Computed values

Within rigid-ion Morse (force field), SrCu2O2 (I4_1/amd) (+1.6% biaxial strain in the (001) plane) (remark: doubtful: it relaxed to a cell whose proportions differ from the given one's by over 8%) is found to have an E_strained − E_unstrained of 1.959 meV atom⁻¹ and an avg. in-plane stress (+ = tension) of 1.374 GPa. CaPbZr2O6 (P4mm) was studied in GGA-PBEsol, where its relative energy vs. the P4/mmm polymorph equals -51.17 meV atom⁻¹. Si5GeN8 (Cc) was studied in DFT-LDA, where its CBM effective mass equals 0.60 m₀. FePtPdNi (Pmm2) was studied in MACE-MPA-0 (machine-learned potential), where its Hill-averaged shear modulus G_H equals 84.76 GPa, its VRH Young's modulus equals 222.8 GPa, its Hill-averaged Poisson ratio equals 0.315, its polycrystalline P-wave velocity equals 4.997 km s⁻¹, its isotropic aggregate V_S equals 2.599 km s⁻¹ and its Debye temperature from elastic wave velocities equals 361.3 K. tetragonal copper(I) iodide (+1% uniaxial strain along [110]) was studied in PBE+D3(BJ) (remark: without LO-TO splitting), where its top zone-centre optical mode equals 159 1/cm. As measured, unstrained CuI (F-43m) has a highest zone-centre phonon of 133 cm⁻¹ (single crystal, 80 K, Raman). GaAl3Sb2As2 (Pm) (+1% uniaxial strain along [010]) was studied in GGA-PBEsol, where its E_strained − E_unstrained equals 0.686 meV atom⁻¹ and its tension-positive uniaxial stress equals 0.871 GPa. Y2Bi2NCl (P3m1) was studied in PBE+D3(BJ), where its mean atomic volume equals 24.1 Å³/atom. Ti2IrNiSi2 (Pmn2_1) (+1.5% biaxial strain in the (100) plane) was studied in r²SCAN, where its N(E) within ~0.4 eV of E_F equals 0.608 states/eV per atom, its E_strained − E_unstrained equals 5.670 meV atom⁻¹ and its avg. in-plane stress (+ = tension) equals 4.434 GPa. TiTaMoAl (F-43m) was studied in PET-OMat-S (machine-learned potential), where its polycrystalline P-wave velocity equals 4.973 km s⁻¹, its isotropic aggregate V_S equals 2.136 km s⁻¹ and its Debye temperature from elastic wave velocities equals 282.3 K. Within SevenNet-0 (machine-learned potential), Zn2SSe (P3m1) (-2.4% biaxial strain in the (0001) plane) is found to have an E_strained − E_unstrained of 9.761 meV atom⁻¹ and an avg. in-plane stress (+ = tension) of -3.036 GPa. Within GGA-PBE, In2PbP2 (Cmcm) (+1.6% uniaxial strain along [100]) (remark: doubtful: the k-mesh, or the interpolation on it, may be too coarse) is found to have a N(E) within ~0.2 eV of E_F of 0.313 states/eV per atom. Within DFT-LDA, PtIr3Si4 (P4mm) is found to have a N(E) within ~0.2 eV of E_F of 0.546 states/eV per atom. perovskite barium zirconium sulfide (Pnma) (-3% biaxial strain in the (010) plane) was studied in CHGNet 0.3.0+D3(BJ) (machine-learned potential), where its E_strained − E_unstrained equals 12.71 meV atom⁻¹ and its avg. in-plane stress (+ = tension) equals -2.763 GPa. KNbSe3 (R3m) was studied in GGA-PBE, where its theoretical band gap equals 0.15 eV. Within DFT-LDA, PbSe (Fm-3m) (on the lattice of PbS) is found to have a polycrystalline P-wave velocity of 3.834 km s⁻¹, an isotropic aggregate V_S of 2.010 km s⁻¹ and a Debye temperature from elastic wave velocities of 229.4 K. In the lab, unstrained PbSe (Fm-3m) shows a transverse speed of sound of 1750 m/s, or 1.75 km/s (300 K, ultrasonic pulse-echo) and a Debye temperature of 138 K (200 K, calorimetric). In the lab, unstrained PbSe (NaCl type, Fm-3m) shows a longitudinal speed of sound of 3220 m/s. Within PBEsol+D3(BJ), a sheet of CdGeSe3 is found to have a N(E) within ~0.2 eV of E_F of 0.428 states/eV per atom. SiTeO4 (Cmmm) was studied in PET-OMat-S (machine-learned potential), where its lowest optical phonon frequency at Γ (imaginary shown as negative) equals -100.1 1/cm. FeHI (P6_3/mmc) was studied in GGA-PBEsol (remark: not the ground state), where its mean atomic volume equals 18.5 Å³/atom. Co4GeSi3 (R3) (+1% uniaxial strain along [1-100]) was studied in MACE-MPA-0 (machine-learned potential), where its mean atomic volume equals 11.2 Å³/atom. Within GW (G0W0@PBE), Li4PCl (R-3m) (-1% biaxial strain in the (0001) plane) is found to have a theoretical band gap of 1.86 eV. Within WC, NaWOH3 (P-1) is found to have a formation energy per atom of -0.53 eV per atom. Within MACE-MPA-0 (machine-learned potential), antifluorite potassium hexabromorhenate (+2% biaxial strain in the (111) plane) (remark: not the ground state) is found to have a mean atomic volume of 35.1 Å³/atom. As measured, unstrained K2ReBr6 (Fm-3m) has a volume of 31.65 Å³/atom (diffraction). Within PET-OMat-S (machine-learned potential), Cu2BrI (R3m) is found to have a formation energy per atom of -0.29 eV per atom. GaAlN2 (P3m1) (+2% biaxial strain in the (0001) plane) was studied in GGA-PBE, where its mean atomic volume equals 11.5 Å³/atom. HfZrN2 (P-6m2) (+1% uniaxial strain along [1-100]) was studied in GGA-PBE, where its N(E) within ~0.2 eV of E_F equals 0.267 states/eV per atom, its E_strained − E_unstrained equals 1.492 meV atom⁻¹ and its tension-positive uniaxial stress equals 4.233 GPa. Within PET-OMAD-S (machine-learned potential), zirconium titanate (Cmmm) (remark: without LO-TO splitting) is found to have a top zone-centre optical mode of 772 1/cm. In the lab, ZrTiO4 (alloy, Pbcn) shows a highest zone-centre phonon of 799 cm⁻¹ (Raman spectroscopy). RuCo3Si4 (R3) (+4.5% biaxial strain in the (10-10) plane) was studied in GGA-PBE, where its magnetic moment equals 0.13 Bohr magnetons per atom. Within PBEsol+D3, Sr3Si2P4 (C2/c) is found to have a CBM effective mass of 0.39 m₀. HfGeZrTiO8 (I-4) (+2.4% biaxial strain in the (001) plane) was studied in GGA-PBEsol, where its E_strained − E_unstrained equals 16.70 meV atom⁻¹ and its avg. in-plane stress (+ = tension) equals 10.70 GPa. Within revPBE+D3(BJ), Sn3GeSi2N8 (Pm) (+1.5% biaxial strain in the (100) plane, other dimensions held) is found to have a theoretical E_g (direct) of 1.004 eV. AlP (P63/mmc) (at 2 GPa) was studied in GGA-PBE (remark: doubtful), where its N(E) within ~0.2 eV of E_F equals 0.073 states/eV per atom. Within PET-OMAD-S (machine-learned potential), Ge4Si (C2/m) is found to have a formation energy per atom of 0.01 eV per atom.